DFT results

Formula & Space group & Case & experimental value & Theory & Remark & Result \\
\hline
ordered Mg$_{0.25}$Cd$_{0.25}$Zn$_{0.5}$S & P3m1, #156 & - & - & GGA-PBE & doubtful: it includes the strain energy of another functional's geometry & formation energy from the elements -0.9 eV atom⁻¹ \\
ordered In$_{0.25}$Ga$_{0.25}$Sc$_{0.5}$N & P3m1, #156 & neutral $\mathrm{V_{Sc}}$ (site 2 of 2), 32-atom simulation cell & - & B3LYP & - & calculated largest spacing between adjacent energy levels near the Fermi level 1.485 eV; calculated electronic gap between occupied and empty levels 1.485 eV; total spin magnetic moment of the cell 1 μB; maximum spin magnetic moment on a single atom 0.572 μB \\
(010) ordered Ga$_{1.5}$Al$_{0.5}$NP surface & Cm, #8 & 8.8 Å thick & - & GGA-PBE & - & VBM depth below vacuum 5.3 eV \\
WO3 & Pm-3m & neutral H interstitial, 32-atom cell & - & vdW-DF-C09 & - & total spin magnetic moment of the cell 0.961 μB; maximum spin magnetic moment on a single atom 0.819 μB \\
(010) Al1 Ga1 In1 P3 surface & Cm, #8 & 6.0 Å thick & - & HSE06@PBE & - & E$_{vac}$ − E$_{CBM}$ 4.6 eV \\
ordered W$_{0.5}$Mo$_{0.5}$S$_{2}$ & P$\bar{3}$m1, #164 & $\mathrm{Bi_{Mo}}$, substitution level 1/8 & - & PBE+D3(BJ) & doubtful & total spin magnetic moment of the cell 0.962 μB \\
(11$\bar{2}$0) Al1 Ga1 N3 Sc1 surface & P3m1, #156 & 7.6 Å thick & - & GGA-PBEsol & doubtful: it includes the strain energy of another functional's geometry & surface energy σ 2.6 J/m2 \\
iridium ditelluride (IrTe$_{2}$) & - & (100)-oriented film, roughly 10 angstroms thick & - & WC & - & E$_{vac}$ − E$_{F}$ 4.8 eV \\
Cd1 F4 Sr1 & R$\bar{3}$m, #166 & $\mathrm{Ag_{Sr}}$, substitution level 1/4 & - & MACE-MPA-0 (machine-learned potential) & - & energy of substitution 8.6 eV \\
ordered GaSe$_{0.5}$S$_{0.5}$ & - & 2D sheet & - & HSEsol & doubtful & E$_{vac}$ − E$_{CBM}$ 3.7 eV \\
Ag1 Cl6 Cs2 Y1 & I4/mmm, #139 & $\mathrm{Se_{Cl}}$, substitution level 1/18 & - & GGA-PBE & - & calculated largest spacing between adjacent energy levels near the Fermi level 3.059 eV; calculated electronic gap between occupied and empty levels 0.068 eV \\
Co3Al2GeO8 & Imm2 & neutral O vacancy (next to 2 Al and 2 Co), 28-atom cell & - & GGA-PBE & - & total spin magnetic moment of the cell 2.204 μB; maximum spin magnetic moment on a single atom 2.414 μB \\
Al5 In1 N6 & Cm, #8 & neutral $\mathrm{V_{Al}}$ (site 5 of 5), 36-atom simulation cell & - & GGA-PBE & doubtful & maximum spin magnetic moment on a single atom 0.427 μB \\
Se4 Te2 Ti2 Zr1 & C2/m, #12 & - & - & r²SCAN+D3(BJ) & - & avg. distance from Ti to its 6 NNs 2.668 angstrom \\
Al1 Ga3 N3 P1 & P3m1, #156 & $\mathrm{Hg_{Ga}}$ (site 3 of 3), substitution level 1/12 & - & PBEsol+D3 & doubtful: it includes the strain energy of another functional's geometry & energy of substitution 2.1 eV \\
FeCoNi6 & P4/mmm & neutral Ni vacancy (next to 4 Co and 8 Ni), 32-atom cell & - & GGA-PBEsol & - & mean density of states in a window of roughly ±0.4 eV centred on E$_{F}$ 1.151 states/eV per atom; spin polarization near the Fermi level -67.10 %; total spin magnetic moment of the cell 33.44 μB; maximum spin magnetic moment on a single atom 2.801 μB \\
GeSi5N8 & Pm & O substituting for N (site 3 of 8), 1 in 16 & - & SevenNet-0 (machine-learned potential) & - & energy of substitution -1.3 eV \\
Pb1 Se5 Sn4 & I4/mmm, #139 & - & - & MACE-MPA-0 (machine-learned potential) & - & elastic stiffness c44 10.09 GPa; Poisson's ratio from the Hill-averaged bulk and shear moduli 0.314; longitudinal sound velocity v$_{l}$ (polycrystalline) 3.389 km/s; v$_{t}$ (polycrystal) 1.764 km/s; θ$_{D}$ from the mean sound velocity 193.2 K \\
Li6Hf2O7 & C2/c & Y substituting for Hf, 1 in 4 & - & r²SCAN & - & total spin magnetic moment of the cell 1 μB; maximum spin magnetic moment on a single atom 0.245 μB \\
Nb4 S8 V1 & P6$_{3}$/mmc, #194 & neutral $\mathrm{v_{S}}$ (4-fold site), 26-atom host supercell, chemical potentials taken from the elemental phases & - & SevenNet-l3i5 (machine-learned potential) & - & E$_{f}$ 3.0 eV \\
As1 Br2 Pb2 Rb1 & P$\bar{6}$m2, #187 & - & - & r²SCAN+rVV10 & - & orientationally averaged effective hole mass (harmonic average) 0.441 m_0; Hill shear modulus 13.81 GPa; Young's modulus (Voigt–Reuss–Hill average) 36.18 GPa; elastic stiffness c11 42.25 GPa; elastic stiffness c12 25.38 GPa \\
TiSn2Se6 & P-3m1 & - & - & optB88-vdW & - & calculated electronic gap between occupied and empty levels 0.000 eV \\
MnNiF4 & Cmmm & neutral Mn vacancy, 24-atom cell & - & PBE+U & - & total spin magnetic moment of the cell 5 μB; maximum spin magnetic moment on a single atom 4.601 μB \\
(100) Cd2 Te3 Zn1 surface & I$\bar{4}$m2, #119 & 6.8 Å thick & - & GGA-PBE & - & ⟨d$_{NN}$⟩ 2.732 angstrom; slab thickness between the outermost nuclei 5.026 angstrom; shortest interatomic distance 2.632 angstrom \\
aluminum (Al) & Fm$\bar{3}$m, #225 & (311) slab, 10.9 Å thick & Al (Fm-3m): mean surface energy = 1.1 J/m² (300 K, approximate) & PET-OMAD-S (machine-learned potential) & - & surface energy σ 1.1 J/m2 \\
MgZnO2 & P3m1 & neutral Mg-on-Zn antisite, 36-atom cell, from the pure elements & - & MACE-MPA-0 (machine-learned potential) & - & E$_{f}$ -2.4 eV \\
SnS2 & Fd-3m & (001) surface, 5.3 Å film & SnS2 (2H polytype, hexagonal layered, P-3m1): ionisation energy = 6.44 eV (single crystal, (001) face, 300 K, XPS valence band and secondary electron cut-off) & GGA-PBE & - & VBM depth below vacuum 5.9 eV \\
ordered KI$_{0.25}$Cl$_{0.75}$ & Pm$\bar{3}$m, #221 & - & - & GGA-PBEsol & - & mass density 2.355 g/cm3; ⟨d$_{NN}$⟩ 3.250 angstrom; cell length a 6.501 angstrom; avg. distance from I to its 6 NNs 3.250 angstrom; avg. distance from Cl to its 6 NNs 3.250 angstrom \\
Ni2GeSi & P21/m & (010) surface, 5.1 Å film & - & r²SCAN & - & E$_{vac}$ − E$_{F}$ 4.7 eV \\
(100) Pd1 S1 Se1 surface & Pca2$_{1}$, #29 & 11.6 Å thick & - & GGA-PBEsol & - & ⟨d$_{NN}$⟩ 2.272 angstrom; slab thickness between the outermost nuclei 10.30 angstrom; shortest interatomic distance 2.225 angstrom \\
ordered Cd$_{0.5}$Hg$_{0.5}$Se$_{0.5}$Te$_{0.5}$ & P3m1, #156 & - & - & PET-OMat-S (machine-learned potential) & - & elastic stiffness c44 11.44 GPa; Poisson's ratio from the Hill-averaged bulk and shear moduli 0.344; longitudinal sound velocity v$_{l}$ (polycrystalline) 2.916 km/s; v$_{t}$ (polycrystal) 1.421 km/s; θ$_{D}$ from the mean sound velocity 147.4 K \\
ordered Zr$_{0.5}$Ti$_{0.5}$Si & P2$_{1}$/m, #11 & $\mathrm{Ta_{Zr}}$, 12.5% Ta-doped & - & LDA & - & cell length a 5.092 angstrom; b-axis length 3.667 angstrom; cell length c 6.660 angstrom; doped-site bond distance d$_{avg}$, averaged over the 7 nearest neighbours 2.656 angstrom; lattice volume change on a per-atom basis -1.071 % \\